Compound	Symmetry	System	Functional	Remark	Formation energy [eV atom⁻¹]	experiment
Pb<sub>3</sub>Zr<sub>2</sub>TiO<sub>9</sub>	P3m1	-	WC	doubtful: it includes the strain energy of another functional's geometry	-2.5	-
HfGe<sub>3</sub>Si<sub>4</sub>O<sub>16</sub>	P1	-	r²SCAN	-	-2.6	-
MgBiSbO<sub>6</sub>	P4<sub>2</sub>nm	-	SevenNet-l3i5 (machine-learned potential)	-	-1.5	-
Cd4SnSiO8	C2/m	-	GGA-PBEsol	-	-1.5	-
W<sub>3</sub>Mo<sub>2</sub>N<sub>5</sub>	Cm	-	GGA-PBEsol	-	-0.4	-
CsRbSnCl<sub>6</sub>	F-43m	-	LDA	-	-1.7	-
BiSc3Se2Te4	Pm	-	GGA-PBEsol	doubtful: it includes the strain energy of another functional's geometry	-1.0	-
NbSTe	R3m	sheet, 1 layer	rev-vdW-DF2	-	-0.7	-
CsKCl<sub>2</sub>	Cmcm	-	r²SCAN	-	-2.2	-
WO<sub>2</sub>	P2<sub>1</sub>/c	-	vdW-DF-cx	doubtful: it includes the strain energy of another functional's geometry	-1.9	formation enthalpy = -589.5 kJ/mol (monoclinic, 298 K)
Al<sub>4</sub>PAs<sub>2</sub>Sb	P-42m	-	GGA-PBE	-	-0.4	-
ScIn<sub>2</sub>GaO<sub>6</sub>	R3	-	WC	-	-2.2	-
ZrSnH<sub>3</sub>	Cmcm	-	GGA-PBE	-	-0.2	-
orthorhombic Ag<sub>2</sub>Se	-	-	GGA-PBE	-	-0.1	formation enthalpy = -43 kJ/mol (298 K, thermochemical tables)
phenacite-type Ge<sub>3</sub>N<sub>4</sub>	-	-	GGA-PBEsol	-	-0.2	Ge3N4 (phase not stated): formation enthalpy = -61.9 kJ/mol (298 K)
Sn3SiS8	C2/m	sheet, 1 layer	PBE+D3(BJ)	-	-0.5	-
In<sub>3</sub>GaAlP<sub>5</sub>	R3m	-	r²SCAN	-	-0.4	-
In<sub>3</sub>Al<sub>2</sub>GaS<sub>3</sub>Se<sub>3</sub>	Cm	-	optB88-vdW	doubtful: it includes the strain energy of another functional's geometry	-0.7	-
Be2CdZnSe4	Cm	-	PBE+D3(BJ)	-	-0.6	-
CrSiTe<sub>3</sub>	-	sheet	LDA	doubtful: it includes the strain energy of another functional's geometry	0.0	-
InAgCl₄	C2/m, monoclinic	2D sheet, 1-layer slab	PBE+D3(BJ)	-	-0.9	-
AgSb<sub>2</sub>AlSe<sub>5</sub>	P3m1	-	optB88-vdW	doubtful: it includes the strain energy of another functional's geometry	-0.3	-
LaIrSi<sub>3</sub>	I4mm	-	MACE-MPA-0 (machine-learned potential)	-	-0.9	-
BaPb2As2O8	P1	-	GGA-PBE	doubtful: it includes the strain energy of another functional's geometry	-1.6	-
Nb<sub>2</sub>W<sub>2</sub>S<sub>6</sub>TeSe	Pm	-	vdW-DF-cx	-	-1.0	-
VSnS<sub>4</sub>	P2/m	-	optB88-vdW	doubtful: it includes the strain energy of another functional's geometry	-0.7	-
HfWTe<sub>8</sub>	P422	-	RPBE	-	-0.2	-
Ba<sub>2</sub>ZrTiO<sub>6</sub>	Fm-3m	-	GGA-PBEsol	-	-3.3	-
InAlO<sub>3</sub>	Cc	-	PBE+D3	doubtful: it includes the strain energy of another functional's geometry	-2.1	-
Na2Sn5Bi	I4/mmm	-	MACE-MPA-0 (machine-learned potential)	-	-0.1	-
Li<sub>2</sub>HfF<sub>6</sub>	P-31m	-	GGA-PBE	doubtful: it includes the strain energy of another functional's geometry	-3.5	-
TaNb<sub>3</sub>O<sub>10</sub>	Cm	-	GGA-PBEsol	-	-2.7	-